Calculated properties

When β-quartz silica ((0001) biaxial strain, ε = -1%) is calculated with PBE+D3(BJ), the ΔE vs. the undeformed cell is 1.030 meV per atom and the average in-plane stress (σxx + σyy)/2 (tensile > 0) is -1.207 GPa.
When tetragonal Th2SbN2 (space group I4/mmm) ((001) biaxial strain, ε = -3%) is calculated with CHGNet 0.3.0 (machine-learned potential), the cell volume per atom is 22 Å³/atom. Experimentally, unstrained Th2SbN2 (I4/mmm) has a volume of 22.25 Å³/atom (diffraction).
When CuCdZn2O4 (space group P3m1) is calculated with PET-OMat-S (machine-learned potential) (remark: without LO-TO splitting), the highest-frequency Γ mode without LO–TO splitting is 532 cm^-1.
We ran PBE+U on orthorhombic Hf2FeO5 (space group Cmcm) and found that its net magnetic moment μ is 0.5 μB/atom.
When cubic indium (space group Pm-3m) is calculated with r2SCAN+SOC, the density of states within about 0.2 eV of the Fermi energy is 0.533 states/eV per atom and the mean Fermi speed is 13.62 10⁵ m/s.
We ran r2SCAN on Ta5VN6 (space group P-6) and found that its lattice parameter a is 5.172 Å, its cell length c is 5.743 Å, its ρ is 12.98 g cm⁻³, its average distance from each atom to its closest neighbor is 2.070 Å, its shortest bond length from N to its first coordination sphere is 2.033 Å and its longest N bond length in the first coordination shell is 2.164 Å.
We ran r2SCAN on tetragonal ScHfN2 (space group P4/nmm) and found that its formation energy per atom is -2.1 eV/atom.
When Ag2Cu3Se4 (space group P-43m) (-0.8% biaxial strain in the (001) plane) is calculated with PBEsol, the ρ is 6.361 g cm⁻³, the average distance from each atom to its closest neighbor is 2.480 Å, the shortest bond length from Se to its first coordination sphere is 2.472 Å, the longest Se bond length in the first coordination shell is 2.494 Å and the perpendicular strain ε⊥ along the (001) normal is 1.292 %.